Computed values

| Crystal | Symmetry | Case | Method | Remark | Result | experiment |
|---|---|---|---|---|---|---|
| W₂GeSi₃ | Amm2, orthorhombic | Bi incorporated on the Ge sublattice (Bi_{Ge}), 25% Bi-doped | r²SCAN+rVV10 | - | density of states within about 0.4 eV of the Fermi level 0.163 states/eV per atom | - |
| Cu₃Al | P2₁/m, monoclinic | - | EAM (force field) | - | volume 12 Å³ per atom | - |
| rocksalt hafnium mononitride | - | - | optB88-vdW | doubtful: it includes the strain energy of another functional's geometry | energy of formation -2.1 eV per atom | formation enthalpy = -88.2 kcal/mol (B1, 298 K) |
| WPt₃ | I4/mmm, tetragonal | (100) facet, slab thickness = 7.8 Å | r²SCAN | - | density of states within about 0.2 eV of the Fermi level 0.541 states/eV per atom | - |
| molybdenum sulfoselenide | Pm, monoclinic | - | LDA | - | energy of mixing from MoS2 and MoSe2 in the R3m structure 3.819 meV/atom | - |
| scheelite-type BaWO4 | I41/a | - | PBE | - | volume 18 Å³ per atom | - |
| Ta5VC6 | C2/m | (100) surface, 19.8 Å film | PBEsol | - | work function 3.7 eV | - |
| rock-salt PbS | Fm-3m | (001) surface, 17.5 Å film | HSE06@PBE | - | calculated band gap 1.2 eV | bulk PbS (cubic, Fm-3m): band gap = 0.41 eV (298 K) |
| MgZn3Si4N8 | P1 | - | PBEsol | - | energy of formation -1.0 eV per atom | - |
| SrCd2P2 | - | (0001) film, about 15 Å thick (on the ordered crystal's own axes) | PBEsol | - | ionization potential 4.3 eV | - |
| ScInN₂ | P3m1, trigonal | - | PBE0 | - | calculated band gap 3.1 eV | - |
| indium(III) nitride | - | thin film exposing the (112̄0) face, thickness of about 7 Å, with substitution of the outermost In by Ga | HSE06@PBE | - | electron affinity 4.6 eV | - |
| TiMo4 | Fmmm | - | EAM (force field) | - | shear modulus (Hill average) 99.20 GPa; Young's modulus (Hill average) 258.5 GPa; Poisson's ratio (Hill average) 0.303; longitudinal speed of sound in a polycrystal 6.247 km/s; transverse speed of sound in a polycrystal 3.323 km/s; elastic Debye temperature 439.1 K | - |
| indium(II) sulfide | P6₃/mmc, hexagonal | nanosheet, 1 layer thick | LDA | - | ionization potential 6.6 eV | - |
| NbW2Mo3 | Cmm2 | (010) surface, 9.0 Å film | PET-OMat-S (machine-learned potential) | - | surface energy 2.8 J/m² | - |
| rocksalt muriate of potash | - | Ba incorporated on the K sublattice (Ba_{K}), 1/16 substitution | LAK | - | calculated widest gap near the Fermi level 5.522 eV; calculated gap between filled and empty levels 0.000 eV | undoped KCl (Fm-3m): band gap = 8.5 eV |
| monoclinic ZrO2 | P21/c | (001) surface, 10.4 Å film | revPBE | - | ionization potential 6.9 eV | - |
| ThFe₄Al₈ | C2/m, monoclinic | neutral Fe on the Al site (Fe_{Al}) (14-fold site), 26-atom host supercell | PBEsol | doubtful: it relaxed to a cell whose proportions differ from the given one's by over 8% | density of states within about 0.4 eV of the Fermi level 0.643 states/eV per atom; spin polarisation near the Fermi level -30.82 %; net spin moment of the cell 13.5 μB; largest spin moment on one atom 2.311 μB | - |
| Pt3PdSi2 | Amm2 | - | PBEsol | - | lattice constant a 7.168 Å; lattice constant b 11.15 Å; lattice constant c 6.431 Å | - |
| hafnium titanate | C2/m, monoclinic | (001) facet, slab thickness = 7.2 Å | PBEsol | - | electron affinity 4.1 eV | - |
| AlGa3As4 | Pm-3m | - | PBE | - | lattice constant a 5.376 Å | - |
| BeSnAs₂ | R3m, rhombohedral | (112̄0) facet, slab thickness = 6.0 Å | HSE06 | doubtful: the gap is so narrow that the bands may be crossed or inverted | calculated smallest direct gap 0.467 eV | - |
| TaVH | Cm | - | PBEsol | - | density of states within about 0.2 eV of the Fermi level 0.612 states/eV per atom; mean Fermi velocity 4.546 10⁵ m/s | - |
| InAlAsBi | R3m | Se substituting for As, 1 in 7 | PBEsol | - | calculated gap between filled and empty levels 0.000 eV | - |
| Li₂NbO₂ | P3̄m1, trigonal | - | PBEsol | - | volume 9 Å³ per atom | - |
| KAgGeO₃ | C2/c, monoclinic | - | PBEsol | - | hole mass (harmonic mean over directions) 1.026 m_e; highest zone-centre vibration of the computed cell 757.7 cm⁻¹ | - |
| β-indium(II) selenide | - | nanosheet, 1 layer thick | PBE+D4+SOC | - | ionization potential 6.0 eV | - |
| L12 LaTl3 | Pm-3m | (111) surface, 11.1 Å film | PW91 | - | density of states within about 0.2 eV of the Fermi level 0.691 states/eV per atom | - |
| NaSnP | Cmc2₁, orthorhombic | Si incorporated on the P sublattice (Si_{P}), biaxially strained by +1% in the ordered crystal's own (101̄0) plane, 1 out of 8 | PBEsol | doubtful: it includes the strain energy of another functional's geometry | substitution energy 1.5 eV | - |
| hcp aluminium | - | (101̄0) facet, slab thickness = 19.7 Å | PW91 | doubtful: it includes the strain energy of another functional's geometry | surface energy 0.7 J/m² | Al (Fm-3m): mean surface energy = 1.08 J/m² (at the melting point) |
| lanthanum yttriate | P3̄m1, trigonal | - | B3LYP | - | calculated widest gap near the Fermi level 5.888 eV; calculated gap between filled and empty levels 5.888 eV | - |
| HfSnS₂Se₂ | Pm, monoclinic | nanosheet, 1 layer thick | r²SCAN | - | calculated band gap 0.0 eV | - |